Computed values

Task: estimate the PBEsol result for trigonal RaPbSeO6 (space group P312) (remark: without LO-TO splitting).
Answer: maximum zone-center phonon frequency (no LO-TO splitting) 640 cm-1

Q: What does PET-MAD-S 1.6 (machine-learned potential) give for orthorhombic In3PAsBi (space group Imm2)?
A: The atomic volume is 30.4 Å³ per atom.

Q: What does PBEsol give for monoclinic Ag2B2SSe3 (space group C2)?
A: The direction-averaged optical dielectric constant is 9.250 and the long-wavelength refractive index n_∞ averaged over polarisation directions is 3.041.

Task: estimate the PET-OMat-S+D3(BJ) (machine-learned potential) result for orthorhombic magnesium phosphide (MgP2) (space group Pna21).
Answer: bulk modulus K 57 GPa

Q: What does r2SCAN+D3(BJ) give for monoclinic ordered Ga0.75Al0.25Sb (space group Pm)?
A: The atomic volume is 28.5 Å³ per atom.

Q: What does PBE0 give for Föppl-structure LiO?
A: The theoretical band-gap energy is 5.12 eV.
In the lab, it shows an optical gap of 3.0 eV (powder, 295 K, UV/Vis diffuse reflectance).

Q: What does r2SCAN give for Pb2MnTeO6 (space group Fm-3m) (remark: not the ground state)?
A: The frequency of the lowest Γ-point optical mode (negative values denote imaginary frequencies) is -142.6 cm-1.

Q: What does LDA give for 1T-HfSe2 (space group P-3m1) (+3.6% shear strain between [1-100] and [11-20])?
A: The theoretical smallest valence-to-conduction band gap at the same k-point is 1.066 eV.
As measured, unstrained HfSe2 (1T, P-3m1) has a smallest direct gap of 2.02 eV (reflectivity).

Q: What does PBEsol give for trigonal Ba3S2Te (space group P-3m1)?
A: The m_h* (harmonic average over directions) is 0.577 mₑ, the Hill-averaged shear modulus G_H is 22.78 GPa, the Young's modulus (Voigt–Reuss–Hill average) is 57.60 GPa, the elastic stiffness c11 is 68.92 GPa and the elastic stiffness c12 is 23.02 GPa.

Q: What does r2SCAN+rVV10 give for monoclinic ordered Sn0.1Ge0.9 (space group Cm)?
A: The formation energy is 0.02 eV/atom.

Q: What does r2SCAN give for Li3LaSb2 (space group P-3m1)?
A: The frequency of the lowest Γ-point optical mode (negative values denote imaginary frequencies) is 86.39 cm-1.

Q: What does HSE06 give for orthorhombic ordered Be2Zr0.5Ti0.5 (space group Immm) (-1% equibiaxial strain in (001))?
A: The atomic volume is 12.2 Å³ per atom.

Q: What does SevenNet-0 (machine-learned potential) give for Li2TlPO4 (space group I-42m)?
A: The atomic volume is 13.1 Å³ per atom.

Q: What does PBEsol give for L12 ZrIr3 (space group Pm-3m) (lattice fixed to that of ZrPt3)?
A: The nearest-neighbor distance averaged over all atoms is 2.823 Å and the mean distance d_avg of the 12 nearest atoms from the Ir site is 2.823 Å.

Task: estimate the r2SCAN result for tetragonal CaB2C2 (space group I4/mcm).
Answer: atomic volume 10.6 Å³ per atom

Task: estimate the AM05 result for tetragonal intermetallic TiTa2Al4 (space group I4/mmm).
Answer: theoretical band-gap energy 0.00 eV

Q: What does PBEsol give for MgRuIrAl (space group F-43m)?
A: The elastic stiffness c44 is 117.1 GPa, the direction-averaged ω_p is 7.298 eV, the ρ_0λ averaged over transport directions is 5.841 10⁻¹⁶ Ω m², the Poisson's ratio (Voigt–Reuss–Hill average) is 0.291, the longitudinal acoustic velocity (polycrystalline average) is 5.497 km/s and the v_t (polycrystal) is 2.982 km/s.

Task: estimate the HSE12s result for trigonal intermetallic CoCu2In2 (space group P3m1).
Answer: theoretical band-gap energy 0.00 eV

Q: What does PET-OMAD-S (machine-learned potential) give for tetragonal intermetallic CaZr2Ag2 (space group I4/mmm)?
A: The atomic volume is 23.2 Å³ per atom.

Q: What does r2SCAN give for monoclinic tin telluride (Sn5Te) (space group C2/m) (remark: without LO-TO splitting)?
A: The maximum zone-center phonon frequency (no LO-TO splitting) is 93 cm-1.

Q: What does PBEsol give for tetragonal Ca2La4Sn2AsN (space group I4/mmm)?
A: The formation energy is -0.88 eV/atom.

Q: What does r2SCAN give for Ge4Se3S (space group Cm)?
A: The v_t (polycrystal) is 1.316 km/s and the Θ_D (elastic) is 143.1 K.

Q: What does TM give for hexagonal intermetallic BaNi3Li2 (space group P6/mmm) (lattice fixed to that of BaNi3Zn2)?
A: The net magnetic moment μ is 0.00 Bohr magnetons per atom.

Q: What does SevenNet-0 (machine-learned potential) give for rhombohedral magnesium yttrium hafnium oxide (MgY2HfO6) (space group R3)?
A: The elastic stiffness c44 is 59.95 GPa, the Poisson's ratio (Voigt–Reuss–Hill average) is 0.291, the longitudinal acoustic velocity (polycrystalline average) is 5.817 km/s, the v_t (polycrystal) is 3.158 km/s and the Θ_D (elastic) is 445.5 K.